Computed values

BaMgTe₂O₇ (Ama2), -3% uniaxial strain along [100]
functional: GGA-PBE
CBM effective mass: 1.12 m₀

Cd2SeTe (P3m1)
functional: bond-order (force field)
volume per atom: 30.7 A^3/atom

PtNiCu₃ (R3m), +2% biaxial strain in the (0001) plane
functional: GGA-PBEsol
DOS within ~0.2 eV of E_F: 0.807 states/eV per atom
spin polarization near E_F: -44.51 %
maximum atom-resolved spin moment: 0.425 Bohr magnetons
elastic strain energy: 11.36 meV/atom
mean in-plane normal stress in the tension-positive convention: 7.099 GPa

In₂PI (P6̄m2)
functional: rev-vdW-DF2
calculated density: 4.234 g/cm³
average nearest-neighbour interatomic distance: 2.820 Å
cell parameter a: 4.213 Å
lattice constant c: 19.78 Å
mean distance d_avg of the 3 nearest atoms from the I site: 3.138 Å

B1 ZnO
functional: rigid-ion Morse (force field)
frequency of the highest optical mode at Γ in the computed cell: 724.3 cm⁻¹

PtCo₂Si₃ (P4/mmm)
functional: GGA-PBE
DOS within ~0.2 eV of E_F: 0.728 states/eV per atom
spin polarization near E_F: -43.34 %
maximum atom-resolved spin moment: 0.389 Bohr magnetons

CdZnSeTe (Pmm2), +1% biaxial strain in the (001) plane
functional: Stillinger-Weber (force field)
remark: without LO-TO splitting
ω_max(Γ): 297 cm⁻¹

Cu2O (Pn-3m), -1.2% biaxial strain in the (110) plane
functional: GW (G0W0@LDA)
computed smallest valence-to-conduction band gap at the same k-point: 1.368 eV
measured: unstrained Cu2O (Pn-3m): band gap = 2.1 eV (298 K)

CdGa2S4 (Fd-3m)
functional: mBJ
CBM effective mass: 0.49 m₀
measured: CdGa2S4 (I-4): electron mass = 0.21 m_e (single crystal, along c, 10 K, analysis of measured exciton spectra)

21R-SiC
functional: GGA-PBE
bulk modulus: 213 GPa
measured: SiC (phase not stated): bulk modulus = 221 GPa

LaLuAl₂O₆ (I4̄2m)
functional: revPBE
computed E_g: 3.93 eV

Ba₈P₄OH₂ (I4/mmm)
functional: MACE-MPA-0 (machine-learned potential)
volume per atom: 30.2 A^3/atom